[r2SCAN+U+rVV10] Cs3Mo2Br9 (R3m): volume = 33.5 Å³/atom; vs measured: Cs3Mo2Br9 (P63/mmc): volume = 33.18 Å³/atom (diffraction)
[r2SCAN+U] MnMgCs2F6 (P4/mmm): volume = 15.5 Å³/atom
[r2SCAN+U+rVV10] FeF3·2H2O (C2/m): volume = 9.3 Å³/atom
[PBE] AlPbKO4 (I-4): volume = 19.2 Å³/atom
[r2SCAN] SnVRh2 (I4/mmm): volume = 15.2 Å³/atom; vs measured: volume = 15.04 Å³/atom (diffraction)
[r2SCAN] AlZnPS (R3): volume = 22.7 Å³/atom
[HSE06] CuLuPbSe3 (Cmcm): volume = 23.7 Å³/atom
[PBE] Co2Zn2GaAl3 (C2/m): volume = 15.3 Å³/atom
[r2SCANh] AgLaO2 (R-3m): volume = 19.4 Å³/atom
[PBE] Ni2Ca5B4N6 (P-4m2), NM calculation: volume = 13.8 Å³/atom
[r2SCAN] Cs3SbS3 (R3m): volume = 38.1 Å³/atom
[r2SCAN] SnCo2Sc2 (P4/mbm): volume = 17.2 Å³/atom
[r2SCAN+rVV10] RbCsO (P-62m): volume = 25.1 Å³/atom
[r2SCAN] wurtzite-stannite ZnCu2GeTe4: volume = 27.2 Å³/atom
[r2SCAN] CrFeAs (F-43m): volume = 15.2 Å³/atom
[vdW-DF3-opt2] TlOBr (Pmmn): volume = 23.2 Å³/atom
[r2SCAN] Lu5TlS8 (C2/m): volume = 25.0 Å³/atom
[r2SCAN+rVV10] Na2Ga2SnS6 (Fdd2): volume = 24.4 Å³/atom
[r2SCAN] Th3P4-type U3Sb4: volume = 28.4 Å³/atom; vs measured: volume = 26.87 Å³/atom (diffraction)
[r2SCAN+U] V2MnK2O7 (R-3m): volume = 17.6 Å³/atom
[r2SCAN+rVV10] MnO(SeO3) (C2/m): volume = 10.9 Å³/atom; vs measured: MnO(SeO3) (Pnma): volume = 13.39 Å³/atom (diffraction)
[r2SCAN] AlZnLu (P-6m2): volume = 19.2 Å³/atom
[PBE] LaN2 (P4_2/mnm): volume = 15.7 Å³/atom
[r2SCAN] corundum-type V2O3 (R-3c): volume = 9.9 Å³/atom; vs measured: volume = 9.86 Å³/atom (diffraction)